First-principles data

With DFT (PBEsol), we obtain for anti-Th3P4-type La₄Sb₃ a V/N of 31 Å³/atom. Measurements on it find a volume of 32.08 Å³/atom (diffraction). With MACE-MPA-0+D3(BJ) (machine-learned potential), we obtain for YSc₄N₅ (R3̄m) (uniaxial strain ε = +1% along [0001]) a V/N of 12 Å³/atom. With GFN1-xTB (tight binding), we obtain for SnGe₇ (R3m) (+3% equibiaxial strain in (0001)) a V/N of 26 Å³/atom. With r2SCAN meta-GGA, we obtain for Sr₂ZnWO₆ (strontium zinc tungstate) (Fm3̄m) (pressure: 2 GPa) a V/N of 12 Å³/atom. Experiment gives Sr2ZnWO6 (Fm-3m) at ambient pressure a volume of 12.59 Å³/atom (diffraction).